Calculated properties

compound & symmetry & experimental value & theory & bulk modulus B [GPa] \\
\hline
hexagonal RbSc$_{15}$O$_4$ & P-6m2, #187 & - & DFT-PBEsol & 73 \\
tetragonal neodymium oxybromide & P4/nmm, #129 & - & DFT-r2SCAN & 30 \\
orthorhombic potassium metavanadate & Pbcm, #57 & bulk modulus = 84.7 GPa (single crystal, isothermal, linear P-V fit, single-crystal XRD) & DFT-r2SCAN & 32 \\
La2O2(O2) & C2/m & - & DFT-r2SCAN & 128 \\
trigonal Ba$_2$Sr$_4$Al$_3$Sb$_3$O$_{18}$ & P-3m1, #164 & - & DFT-r2SCAN & 152 \\
Zr5Pd4CuSn5 & Imm2 & - & DFT-r2SCAN & 126 \\
rhombohedral Ni$_3$InSbS$_2$ & R-3m, #166 & - & DFT-r2SCAN & 84 \\
triclinic OsSi$_2$P$_4$ & P1, #1 & - & DFT-r2SCAN & 145 \\
LaBiGeO6 & No. 149 & - & DFT-r2SCAN & 140 \\
hexagonal ordered Sn$_{0.125}$Si$_{0.875}$ & P6$_3$mc, #186 & - & r2SCAN+rVV10 & 89 \\
cubic Fe$_{20}$Ge$_3$B$_6$ & Fm-3m, #225 & - & DFT-r2SCAN & 189 \\
orthorhombic ScGaTe$_2$Se & Pnma, #62 & - & DFT-r2SCAN & 32 \\
hexagonal Mn$_3$Ge & - & bulk modulus = 65.9 GPa (hexagonal kagome, antiferromagnetic, single crystal, 300 K, resonant ultrasound spectroscopy) & DFT-r2SCAN & 70 \\
orthorhombic Hf$_2$Si$_2$AsTe & Pmma, #51 & - & DFT-r2SCAN & 106 \\
PdO2 & Pnma & - & r2SCAN+rVV10 & 109 \\
trigonal FeCo$_2$Si$_6$ & P-3m1, #164 & - & DFT-r2SCAN & 181 \\